1. MgCd2Zn3O6 in #157: PBEsol volume 13.1 Å³ per atom
2. CuIn2PSe2 in #119: PBEsol volume 24.5 Å³ per atom
3. Ag2SeS3 in Cc: PBEsol volume 21.2 Å³ per atom
4. MgGaAlSe2STe in #1: PET-OMat-S (machine-learned potential) volume 27.1 Å³ per atom
5. Rh3CoRu3Ti in #25: PBEsol volume 13.3 Å³ per atom
6. LaBiO4 in #15: HSE06 volume 14.7 Å³ per atom
7. TiP4 in #15: r2SCAN volume 17.2 Å³ per atom
8. Os2Sb2TeS in P-1: PBEsol volume 20.3 Å³ per atom
9. SrAu3Sn3 in #59: r2SCAN volume 24.1 Å³ per atom
10. Pd2AuAgSn4 in #164: PBEsol volume 20.9 Å³ per atom
11. Y3AsP2O12 in C222: PBEsol volume 21.2 Å³ per atom
12. tetragonal TlS in I4/mcm: PBEsol volume 25.1 Å³ per atom; vs expt.: volume 25.76 Å³/atom (diffraction)
13. MgHfTiAg in #35: MACE-MPA-0 (machine-learned potential) volume 19.7 Å³ per atom
14. BaSr4SnS6 in #12: SOGGA volume 26.9 Å³ per atom
15. Rb3K3Cd6AsP5 in #157: PET-OMat-S (machine-learned potential) volume 30.5 Å³ per atom
16. Au4Al in Cmmm: PBEsol volume 17.7 Å³ per atom; vs expt.: Au4Al (P213): volume 16.59 Å³/atom (diffraction)
17. IrIn3 in Cmcm: r2SCAN+D3(BJ)-ATM volume 20.7 Å³ per atom
18. Sr4Pd2Au in #166: PET-OMAD-S (machine-learned potential) volume 29.0 Å³ per atom
19. CsKLu2P2O in #107: PBEsol volume 25.4 Å³ per atom
20. Cd4O2SeS in #82: PBEsol volume 20.7 Å³ per atom
21. CrFe2Pt9 in P4/mmm: PET-OMat-S (machine-learned potential) volume 14.9 Å³ per atom
22. HfZrTi2Ni4Si4 in #8: optPBE-vdW volume 14.9 Å³ per atom
23. Ta2V2GaGe in C2/m: r2SCAN+SOC volume 15.0 Å³ per atom
24. Sc3PdO in #63: r2SCAN volume 16.5 Å³ per atom
25. Be2AsN3 in #36: PBEsol volume 8.6 Å³ per atom
26. YLuGe2O7 in #5: r2SCAN volume 13.9 Å³ per atom
27. BeMg2TeSeS in Cm: PBEsol volume 23.6 Å³ per atom
28. Pu4AsP3 in #221: PBEsol volume 22.2 Å³ per atom
29. lanthanum monogermanide (LaGe) in #11: HSE06 volume 26.9 Å³ per atom; vs expt.: LaGe (Cmcm): volume 26.46 Å³/atom (diffraction)
30. MnFe2Si in Fm-3m: PET-OMat-S (machine-learned potential) volume 10.9 Å³ per atom; vs expt.: volume 10.92 Å³/atom (diffraction)
31. Pd8Se7S in P1: PBEsol volume 19.1 Å³ per atom
32. Pt5PdCo4Ni2 in Imm2: r2SCAN (remark: doubtful: the run may have ended in a false, metastable or unconverged electronic or spin state) volume 13.3 Å³ per atom